{"compound": "thortveitite-type yttrium disilicate", "method": "GGA-PBEsol", "lattice constant a [Å]": 6.854, "lattice constant b [Å]": 8.966, "lattice constant c [Å]": 4.740, "density [g/cm³]": 4.030, "mean distance to the nearest neighbour [Å]": 1.746, "β of the conventional cell [°]": 101.8, "experiment": "a = 6.873, b = 8.97, c = 4.718 Å (298 K, on the paper's own axes), density = 4.02 g/cm³ (β, theoretical (X-ray) density)"}
{"compound": "scandium iron germanide ScFeGe", "space_group": "P-62m, hexagonal", "system": "uniaxial strain ε = -1.6% along [0001]", "method": "GGA-PBE", "lattice constant a [Å]": 6.514, "lattice constant c [Å]": 3.902, "density [g/cm³]": 6.026, "mean distance to the nearest neighbour [Å]": 2.577, "shortest distance from Fe to its first shell of neighbours [Å]": 2.459, "longest distance from Fe to its first shell of neighbours [Å]": 2.592, "experiment": "unstrained ScFeGe (P-62m): a = 6.547 Å"}
{"compound": "cobalt palladium silicide CoPdSi2", "space_group": "P21, monoclinic", "system": "uniaxial strain ε = -3% along [010]", "method": "GGA-PBEsol", "lattice constant a [Å]": 4.642, "lattice constant b [Å]": 4.474, "lattice constant c [Å]": 4.660, "density [g/cm³]": 7.605, "mean distance to the nearest neighbour [Å]": 2.357, "shortest distance from Si to its first shell of neighbours [Å]": 2.329}
{"compound": "titanium vanadium oxide TiVO4", "space_group": "Cmmm, orthorhombic", "method": "GGA-PBEsol", "lattice constant a [Å]": 6.440, "lattice constant b [Å]": 6.501, "lattice constant c [Å]": 2.875, "density [g/cm³]": 4.492, "mean distance to the nearest neighbour [Å]": 1.919, "shortest distance from Ti to its first shell of neighbours [Å]": 1.929}
{"compound": "Ta3NbC2N2", "space_group": "P3m1, trigonal", "method": "GGA-PBE", "lattice constant a [Å]": 3.268, "lattice constant c [Å]": 11.81, "density [g/cm³]": 10.45, "mean distance to the nearest neighbour [Å]": 2.046, "shortest distance from Ta to its first shell of neighbours [Å]": 2.032, "longest distance from Ta to its first shell of neighbours [Å]": 2.106}
{"compound": "Ga5As3Sb2", "space_group": "Cm, monoclinic", "method": "GGA-PBEsol", "lattice constant a [Å]": 13.70, "lattice constant b [Å]": 4.139, "lattice constant c [Å]": 10.11, "density [g/cm³]": 5.444, "mean distance to the nearest neighbour [Å]": 2.487, "β of the conventional cell [°]": 119.6}
{"compound": "ReSTe", "space_group": "P-6m2, hexagonal", "method": "PBE+D3(BJ)", "lattice constant a [Å]": 3.296, "lattice constant c [Å]": 12.72, "density [g/cm³]": 9.601, "mean distance to the nearest neighbour [Å]": 2.552}
{"compound": "Ti4MoN5", "space_group": "R-3m", "method": "GGA-PBE", "lattice constant a [Å]": 2.996, "lattice constant c [Å]": 37.39, "density [g/cm³]": 6.125, "mean distance to the nearest neighbour [Å]": 2.122}
{"compound": "Li2Mn3F8", "space_group": "R-3m", "method": "rev-vdW-DF2", "lattice constant a [Å]": 6.269, "lattice constant c [Å]": 15.12, "density [g/cm³]": 3.200, "mean distance to the nearest neighbour [Å]": 2.012}
{"compound": "Ge2Sb2SeTe4", "space_group": "Cm, monoclinic", "system": "(001) biaxial strain, ε = +1.6%", "method": "GGA-PBEsol", "lattice constant a [Å]": 13.36, "lattice constant b [Å]": 6.033, "lattice constant c [Å]": 9.344, "density [g/cm³]": 6.091, "mean distance to the nearest neighbour [Å]": 2.797, "shortest distance from Sb to its first shell of neighbours [Å]": 2.924}
{"compound": "potassium tantalum niobium oxide K2TaNbO6", "space_group": "P4/mmm, tetragonal", "method": "GGA-PBE", "lattice constant a [Å]": 4.025, "lattice constant c [Å]": 8.051, "density [g/cm³]": 5.703, "mean distance to the nearest neighbour [Å]": 2.178}
{"compound": "O3-NaScO2", "space_group": "R-3m, rhombohedral", "system": "uniaxial strain ε = -1.2% along [0001]", "method": "GGA-PBE", "lattice constant a [Å]": 3.189, "lattice constant c [Å]": 16.23, "density [g/cm³]": 3.481, "mean distance to the nearest neighbour [Å]": 2.221, "shortest distance from O to its first shell of neighbours [Å]": 2.148, "longest distance from O to its first shell of neighbours [Å]": 2.148, "experiment": "unstrained NaScO2 (R-3m): a = 3.166, c = 16.27 Å (diffraction)"}